Sc2CoAlO6 (R3, #146) was studied in r2SCAN, where its volume per atom equals 10 Å³/atom.

Within r2SCAN, Ca2AuO2I (R-3m, #166) (+1.5% (10-10) biaxial strain, out-of-plane dimension fixed) is found to have an average nearest-neighbor distance of 2.340 angstrom, a min. O–1NN distance of 2.023 angstrom and a maximum distance from O to its first-shell neighbors of 2.023 angstrom.

CuAuAgIn (Pmm2, #25) was studied in SOGGA11 (remark: doubtful), where its real refractive index (589 nm) equals 1.721.

C5H5N3O (P-1, #2) (at p = 6 GPa) was studied in vdW-DF, where its computed bandgap equals 1.9 eV.

Mg5S3Se2 (Immm, #71) was studied in PBEsol (remark: without LO-TO splitting), where its highest Γ-point phonon frequency equals 333 1/cm.

Au2CdSnS4 (I-42m, #121) was studied in LDA, where its heat of formation equals -0.3 eV atom⁻¹.

Within PBE0@PBE, Rb3Ag3As2 (R-3m, #166) is found to have a computed minimum vertical band gap of 2.754 eV.

Within BEEF-vdW, BaMgAu2Zn (C2, #5) (remark: doubtful: it includes the strain energy of another functional's geometry) is found to have an E − E(I-4m2 ordering) of 6.226 meV per atom.

1T-TaS2 was studied in r²SCAN+D3(BJ), where its average DOS within approximately ±0.2 eV of the Fermi level equals 0.504 states/eV per atom and its average electron speed at the Fermi level equals 5.327 10⁵ m/s.

Within r2SCAN, V6WPd (Fmmm, #69) is found to have a unit-cell parameter a of 6.000 angstrom, a b of 6.004 angstrom, a c of 12.13 angstrom, a crystallographic density Dx of 9.054 g/cm^3 and an average nearest-neighbor distance of 2.577 angstrom.

Zr3O (R-3c, #167) was studied in SCAN+rVV10, where its average DOS within approximately ±0.2 eV of the Fermi level equals 0.389 states/eV per atom.

ScCuO3 (Pbcm) was studied in LAK, where its computed bandgap equals 1.4 eV.

UAs2 (Pnma, #62) ((100) biaxial strain, ε = +2.4%) was studied in PBEsol, where its maximum distance from As to its first-shell neighbors equals 3.097 angstrom and its εzz (z normal to the (100) plane) equals -3.081 %.

Within r2SCAN, Ir7Pt (Fmm2) is found to have a maximum distance from Pt to its first-shell neighbors of 2.769 angstrom.

Within r²SCAN+rVV10, Hf2SnSe6 (C2/m, #12) (applied [010]–[100] shear of +1.8%) is found to have an E_strain of 0.579 meV per atom and a tangential stress of 0.394 GPa.

In the lab, GeBi2Te4 (R-3m) shows a band gap of 0.2 eV. Within mTASK, GeBi2Te4 (R3m, #160) (R3m ordering, 30% unlike pairs) is found to have a computed bandgap of 0.5 eV.

Within r²SCAN+D3(BJ), HfTe2 (P6_3/mmc, #194) is found to have a crystallographic density Dx of 7.726 g/cm^3, an average nearest-neighbor distance of 2.900 angstrom, a unit-cell parameter a of 3.900 angstrom, a c of 14.15 angstrom and a mean distance between the hafnium site and the 6 closest atoms of 2.900 angstrom.

TaNb2VN4 (Pmm2, #25) (at p = 6 GPa) was studied in r2SCAN, where its minimum optical phonon frequency ω_min at the Γ point (imaginary modes negative) equals 186.2 1/cm.

In the lab, SnO2 (P42/mnm) shows a volume of 11.92 Å³/atom (diffraction). Within rSCAN, SnO2 (Pbca) is found to have a volume per atom of 13 Å³/atom.

Within HSE06, Be2BO3H (R-3c, #167) ((0001) biaxial strain, ε = -1.5%) is found to have a volume per atom of 9 Å³/atom.

Within LDA, Ti6W5Ru (Immm, #71) (remark: doubtful: it includes the strain energy of another functional's geometry) is found to have a heat of formation of -0.1 eV atom⁻¹.

Ag4Cd2SnGeS8 (Pm) (at 1.5 GPa) was studied in r2SCAN, where its electron effective mass equals 0.15 m₀.

RuCuAl2 (P4/mmm, #123) was studied in BEEF-vdW, where its volume per atom equals 14 Å³/atom.

ZnIn2GeO6 (R3, #146) was studied in mBJ, where its electron effective mass equals 0.30 m₀.

Within MACE-MPA-0 (machine-learned potential), Ta3Cu4 (I4/mmm, #139) is found to have a G_Hill of 47.13 GPa, a Hill Young's modulus EH of 128.8 GPa, a C11 of 220.9 GPa, a C12 of 128.3 GPa, a C13 of 137.2 GPa and a C33 of 202.2 GPa.

ScLuO3 (R-3c, #167) was studied in SevenNet-l3i5+D3(BJ) (machine-learned potential), where its bulk modulus K equals 137 GPa.

Measurements on V3B4 (Immm) at ambient pressure find a volume of 8.52 Å³/atom (diffraction). V3B4 (Immm, #71) (at p = 2 GPa) was studied in PET-OMAD-S (machine-learned potential), where its volume per atom equals 8 Å³/atom.

Within LDA, Co7Au2 (P-31m) (on the lattice of Pd7Au2) is found to have a magnetic moment per atom of 1.4 μB per atom.

Ni2CuAl (P4/mmm, #123) was studied in PBEsol, where its volume per atom equals 11 Å³/atom.

CsHgNO3Cl2 (P6_3/mmc, #194) was studied in PBEsol (remark: without LO-TO splitting), where its highest Γ-point phonon frequency equals 1347 1/cm.

Ag3Al4 (R-3m, #166) was studied in PET-OMAD-S (machine-learned potential), where its minimum optical phonon frequency ω_min at the Γ point (imaginary modes negative) equals 50.85 1/cm.

Ni12AlSb3 (P4/mmm) (on the lattice of Ni12AlAs3) was studied in PBEsol, where its C33 equals 402.4 GPa, its C44 equals 143.9 GPa, its Poisson's ratio (Voigt–Reuss–Hill average) equals 0.322, its longitudinal acoustic velocity (polycrystalline average) equals 6.640 km/s, its transverse sound velocity vt of the polycrystalline aggregate equals 3.402 km/s and its Debye temperature derived from elastic moduli equals 509.8 K.